crystal & case & experimental value & method & volume [Å³/atom] \\
\hline
4H-silicon carbide & +1.5% biaxial strain in the (0001) plane & unstrained SiC (R3m): volume 10.33 Å³/atom (diffraction) & PBEsol+D3 & 10.6 \\